Ga3InN4 (space group Cm) was studied in r²SCAN, where its computed E$_{g}$ (direct) equals 1.386 eV. Experimentally, Ga3InN4 (alloy, P63mc) has a band gap of 2.55 eV (film, 105 nm, 295 K, optical transmission).

Ag4ClI3 (space group P3m1) (+4.5% shear strain between [1-100] and [0001]) was studied in HSE06@PBE, where its computed E$_{g}$ (direct) equals 2.021 eV.

Within PW91, rhombohedral Zr$_{2}$Rh$_{2}$BiSb (space group R3m, No. 160) is found to have a computed E$_{g}$ (direct) of 1.401 eV.

tetragonal Ga$_{5}$PAs$_{4}$ (space group I-4, No. 82) (biaxially strained by -0.75% in the (001) plane) was studied in PBE0, where its computed E$_{g}$ (direct) equals 1.976 eV. Experimentally, unstrained GaP0.2As0.8 (alloy, F-43m) has a band gap of 1.65 eV (300 K, direct, electroreflectance).

trigonal Ga$_{2}$InP$_{3}$ (space group P3m1, No. 156) (biaxially strained by -0.75% in the (0001) plane) was studied in HSE06@PBE, where its computed E$_{g}$ (direct) equals 1.810 eV.

GaAlN2 (space group P-4m2) was studied in HSE, where its computed E$_{g}$ (direct) equals 4.094 eV.

InGaSSe (space group R3m) was studied in DFT-LDA, where its computed E$_{g}$ (direct) equals 0.671 eV.

Pb2ZrSnO6 (space group Pmm2) was studied in PBE0@PBE, where its computed E$_{g}$ (direct) equals 4.535 eV.

A nanosheet of In$_{6}$Se$_{5}$S (both in-plane lattice constants changed by -1%) was studied in PBE0@PBE, where its computed E$_{g}$ (direct) equals 3.196 eV.

monoclinic In$_{5}$AlP$_{6}$ (space group Pm, No. 6) (biaxially strained by -1% in the (001) plane) was studied in GGA-PBE, where its computed E$_{g}$ (direct) equals 0.803 eV.

Within GGA-PBE, Sc2YAl3O9 (space group Cmmm) is found to have a computed E$_{g}$ (direct) of 1.966 eV.

FeSi-type RuSi was studied in HSE06@PBE (remark: doubtful: the step to a band edge, which was taken from another method's bands, may not hold here), where its computed E$_{g}$ (direct) equals 0.419 eV. Experiment gives it a band gap of 0.26 eV (electrical transport).

orthorhombic SrCaZr$_{2}$O$_{6}$ (space group Imm2, No. 44) (at 5 gigapascals) was studied in LAK, where its computed E$_{g}$ (direct) equals 4.582 eV.

Within GGA-PBEsol, YAlO3 (space group Pnma) is found to have a computed E$_{g}$ (direct) of 5.683 eV.

tetragonal PtS (space group P4$_{2}$/m, No. 84) (keeping the PdS lattice) was studied in RPBE (remark: doubtful: the gap is so narrow that the bands may be crossed or inverted), where its computed E$_{g}$ (direct) equals 0.105 eV. As measured, unstrained PtS (P42/mmc) has an optical gap of 0.8 eV (298 K).

orthorhombic ZrGeO$_{4}$ (space group Pmn2$_{1}$, No. 31) (biaxially strained by +3% in the (100) plane) was studied in HSE06@PBE, where its computed E$_{g}$ (direct) equals 3.475 eV.

Within HSE06@PBE, tetragonal Sr$_{4}$As$_{2}$O (space group I4/mmm, No. 139) is found to have a computed E$_{g}$ (direct) of 2.034 eV.

Within GW (G₀W₀@PBE), trigonal AlBN$_{2}$ (space group P3m1, No. 156) (biaxially strained by -1% in the (0001) plane) is found to have a computed E$_{g}$ (direct) of 6.750 eV.

GeTiO4 (space group F-43m) (-4.5% biaxial strain in the (001) plane, other dimensions held) was studied in GGA-PBE, where its computed E$_{g}$ (direct) equals 4.995 eV.

zinc-blende BP (space group F-43m, No. 216) (-4.5% (111) biaxial strain, out-of-plane dimension fixed) was studied in GFN1-xTB (tight binding), where its computed E$_{g}$ (direct) equals 2.523 eV. Experiment gives BP (F-43m) a smallest direct gap of 4.25 eV (film, photo- and electroreflectance).

Mg2Zn2TeSe3 (space group Fmm2) was studied in PBE+D3(BJ), where its computed E$_{g}$ (direct) equals 1.696 eV.

orthorhombic HfSiO$_{4}$ (space group Ima2, No. 46) (uniaxial strain ε = +1% along [100]) was studied in HSE06@PBE, where its computed E$_{g}$ (direct) equals 6.163 eV.

tetragonal Zn$_{3}$SSe$_{2}$ (space group P4/nmm, No. 129) was studied in HSE, where its computed E$_{g}$ (direct) equals 2.793 eV.

orthorhombic Cd$_{3}$F$_{2}$Br$_{2}$Cl$_{2}$ (space group Fmmm, No. 69) (uniaxial strain ε = -0.5% along [001]) was studied in HSE06@PBE, where its computed E$_{g}$ (direct) equals 3.336 eV.

Within HSE06@PBE, hexagonal W$_{3}$MoSe$_{8}$ (space group P-6m2, No. 187) is found to have a computed E$_{g}$ (direct) of 1.899 eV.

Within GW (G₀W₀@PBE), tetragonal Cs$_{2}$Na$_{2}$PBr (space group P4mm, No. 99) is found to have a computed E$_{g}$ (direct) of 0.853 eV.

PbZnZr2O6 (space group P4/mmm) was studied in r²SCAN, where its computed E$_{g}$ (direct) equals 0.623 eV.

Within RPBE, tetragonal CdZnS$_{2}$ (space group P-4m2, No. 115) (biaxially strained by -1% in the (110) plane) is found to have a computed E$_{g}$ (direct) of 1.549 eV.

Within HSE06@PBE, orthorhombic K$_{3}$Na$_{2}$Cl$_{5}$ (space group Immm, No. 71) (+1% axial strain along [010] at fixed cross-section) is found to have a computed E$_{g}$ (direct) of 6.372 eV.

monoclinic Hg$_{4}$Te$_{2}$SeS (space group Cm, No. 8) (keeping the In$_{4}$Te$_{2}$SeS lattice) was studied in vdW-DF, where its computed E$_{g}$ (direct) equals 0.480 eV.

HfO2 (space group P42/nmc) (+2.25% biaxial strain in the (001) plane) was studied in GGA-PBEsol, where its computed E$_{g}$ (direct) equals 4.217 eV. Measurements on unstrained HfO2 (phase not stated) find a smallest direct gap of 5.9 eV.

Sn2SeTe (space group Cm) was studied in GGA-PBEsol (remark: doubtful: the gap is so narrow that the bands may be crossed or inverted), where its computed E$_{g}$ (direct) equals 0.061 eV.